Calculations on ordered PbS0.5Se0.5 (space group #141) with optB88-vdW (remark: without LO-TO splitting) yield a highest optical phonon frequency at Γ of 167 cm-1. With HSE, we obtain for NaLi2Bi (space group #71) a ρ_calc of 4.877 g cm⁻³, a mean nearest-neighbour (NN) spacing of 3.006 Å, an a-axis lattice constant of 4.919 Å, a lattice constant b of 4.925 Å, a cell length c of 6.911 Å and a mean distance between the sodium site and the 12 closest atoms of 3.161 Å. Calculations on MgCd2ZnS4 (space group #6) with PBE0-1/3 yield a Debye characteristic temperature from elastic data of 278.5 K. With PET-OMat-S (machine-learned potential), we obtain for Ga3AlN2SbP (space group #8) a modulus of rigidity (Hill average) of 33.85 GPa, a VRH Young's modulus of 89.56 GPa, a frequency of the highest optical mode at Γ in the computed cell of 623.7 cm-1, a Poisson's ratio (Voigt–Reuss–Hill average) of 0.323, a longitudinal sound speed in the polycrystalline material of 5.085 km s⁻¹ and a shear sound speed (polycrystalline) of 2.600 km s⁻¹. Calculations on GeO2 (space group #15) with GGA-PBEsol yield a cell volume per atom of 13.5 Å³ per atom. As measured, GeO2 (P42/mnm) has a volume of 9.23 Å³/atom (diffraction). With vdW-DF-C09, we obtain for CsRb2AuC4N4 (space group Cc) (remark: doubtful: the cell isn't fully relaxed) a formation energy of -0.25 eV per atom. With PET-OMat-S (machine-learned potential), we obtain for Ca3Mg3Ag2Au4 (space group #8) a compression modulus of 40 GPa. Calculations on AgSbS (space group #12) (pressure: 4.5 GPa) with SCAN+rVV10 yield a calculated band gap of 0.00 eV. With r2SCAN+D3(BJ)-ATM, we obtain for La2Ti2O7 (space group #12) (remark: doubtful) a m_h* (harmonic average over directions) of 1.591 mₑ. With r2SCAN+D3(BJ), we obtain for Sc3Y2GaN6 (space group P-6m2) a formation energy of -1.67 eV per atom. With PBEsol+D3(BJ), we obtain for ordered K2Se0.5Te0.5 (space group #123) (remark: doubtful: it includes the strain energy of another functional's geometry) a formation energy of -1.04 eV per atom. With r²SCAN, we obtain for Co2IrZn (space group #123) (remark: without LO-TO splitting) a highest optical phonon frequency at Γ of 253 cm-1. With rVV10, we obtain for TiZrSeTe3 (space group #156) (remark: without LO-TO splitting) a highest optical phonon frequency at Γ of 245 cm-1. With GGA-PBEsol, we obtain for Lu2HfN3 (space group #164) a frequency of the lowest Γ-point optical mode (negative values denote imaginary frequencies) of 102.2 cm-1. Calculations on Y2AuZn (space group #6) with MACE-MPA-0 (machine-learned potential) (remark: doubtful) yield a compression modulus of 61 GPa. Calculations on Mg2Hg2TeSe3 (space group #42) with MS0 yield a m_e* of 0.10 mₑ.